Calculated properties

1. AlP (aluminum phosphide), (110)-cut slab, thickness ≈ 10 Å, Sb substituted for the outermost P: PBEsol electron work function 4.38 eV
2. alpha-cadmium sulfate [Pmn2₁, no. 31], (100)-oriented surface, 13.1 Å thick layer: SevenNet-l3i5 (machine-learned potential) γ_surf 0.32 J m-2
3. Ba₂NbO₆Sn [P4/mmm, no. 123], neutral O-site vacancy (next to 2 Sn), 30-atom host supercell, chemical potentials taken from the elemental phases: optB88-vdW E_form 3.09 eV
4. RbC₈ (rubidium graphite) [P6/mmm, no. 191], (10-10)-oriented surface, 4.3 Å thick layer: PW91 mean density of states in a window of roughly ±0.2 eV centred on EF 0.201 states/eV per atom
5. rocksalt hafnium carbide: PBEsol atomic volume 12.3 Å3/atom
6. Sn2CGe [R3m], (11-20) surface, 3.9 Å film: PBEsol γ_surf 0.56 J m-2
7. RbAlO₂ (rubidium aluminate) [Pna2₁, no. 33]: SevenNet-0 (machine-learned potential) softest optical mode frequency at q = 0 (negative if unstable) 35.05 1/cm
8. C₅NbTa₂Ti₂ [Cm, no. 8], neutral Nb antisite on the Ti site (site 1 of 2), periodic cell with 30 atoms: PBEsol mean density of states in a window of roughly ±0.4 eV centred on EF 0.313 states/eV per atom
9. HfTi₃ [P4/mmm, no. 123], (110)-oriented surface, 6.4 Å thick layer: r2SCAN+SOC electron work function 3.99 eV
10. BiS₂ (bismuth disulfide) [C2/m, no. 12]: r2SCAN (remark: doubtful: it includes the strain energy of another functional's geometry) E_form -0.36 eV atom⁻¹
11. Al₂InLiP₄Sr [P-42m, no. 111]: PET-OMat-S (machine-learned potential) compression modulus 54 GPa
12. Si₃Sn [Fmm2, no. 42]: r2SCAN compression modulus 72 GPa
13. orthorhombic germanium selenide, ultrathin sheet, 2-layer slab: PBE0@PBE calculated band gap 2.12 eV [measured: GeSe (Pnma): band gap 1.26 eV (nanostructure, 4 layers, diffuse reflectance)]
14. Sc4AlN5 [I4/mmm], (110) surface, 8.9 Å film: LDA (remark: doubtful: it includes the strain energy of another functional's geometry) γ_surf 1.50 J m-2
15. MoW [Imma, no. 74], (001)-oriented surface, 9.0 Å thick layer: LDA calculated band gap 0.00 eV
16. GeSb₂Se₂Te₂ [R3m, no. 160], ultrathin sheet, 2-layer slab: HSE06 (remark: doubtful) ionisation energy 4.83 eV
17. SiGe7 [P-43m]: PET-OMat-S (machine-learned potential) compression modulus 58 GPa
18. AlCHfNb [P-3m1, no. 164], neutral Al-site vacancy, periodic cell with 32 atoms: r2SCAN mean density of states in a window of roughly ±0.4 eV centred on EF 0.412 states/eV per atom
19. fcc titanium, (001)-oriented surface, 12.3 Å thick layer: rSCAN mean density of states in a window of roughly ±0.2 eV centred on EF 1.996 states/eV per atom
20. CaNa₅P₃Sr [I-4m2, no. 119], (100)-oriented surface, 7.4 Å thick layer: PBEsol (remark: doubtful: the cell's symmetry or starting geometry may have kept it from a lower structure) electron work function 2.06 eV
21. FeCo3 [Pm-3m], (111) surface, 6.0 Å film: LDA (remark: doubtful: it includes the strain energy of another functional's geometry) γ_surf 2.71 J m-2
22. wurtzite BAs [P63mc], neutral B-on-As antisite, 36-atom cell: GFN1-xTB (tight binding) calculated largest eigenvalue gap in the neighborhood of the Fermi level 1.823 eV, calculated ε(lowest unoccupied) − ε(highest occupied) 0.000 eV [measured: undoped BAs (cubic, F-43m): band gap 1.81 eV]
23. GaInN₂ [Cm, no. 8]: PBEsol unit cell dimension a 12.37 Å, cell parameter along the b axis 3.344 Å, unit cell dimension c 8.011 Å, conventional-cell β 105.1 deg
24. antifluorite magnesium stannide: WC mean density of states in a window of roughly ±0.4 eV centred on EF 0.124 states/eV per atom